Simulation summary

crystal	symmetry	case	experimental value	method	remark	result
ZrSnS3Se	Imm2	Pb substituting for Sn, 1 in 4	-	B1WC	doubtful	computed largest gap near E_F 0.239 eV; computed occupied-unoccupied gap 0.239 eV
Ga5AlSb6	Pmm2	silicon dopant on an aluminum site, 1 in 4	-	DFT (PBEsol)	doubtful	ΔE_sub 1.0 eV
CaY2Ag6	P6/mmm	-	-	DFT (PBEsol)	without LO-TO splitting	ω_max(Γ) 178 1/cm
low quartz (SiO2)	-	-	SiO2 (P42/mnm): optical gap = 8.75 eV (single crystal, 290 K, optical absorption threshold)	HSE06@PBE	-	computed direct gap E_g,dir 8.091 eV
In4GaAsSb4	R3m	(11-20) surface, 9.0 Å film	-	HSEsol	doubtful: this k-mesh is coarse for a metal	conduction band minimum below the vacuum level 3.8 eV
InSiS3	C2/m	-	-	r2SCAN+D3(BJ)	-	E_f -0.7 eV atom⁻¹
BaBiS2F	P4/nmm	(100) surface, 10.3 Å film	-	DFT (LDA)	doubtful: it includes the strain energy of another functional's geometry	surface energy 0.7 J/m2
Hf5Zr2C3N4	Cm	-	-	r2SCAN+D3(BJ)	-	electronic density of states near the Fermi level (within about 0.4 eV) 0.228 states/eV per atom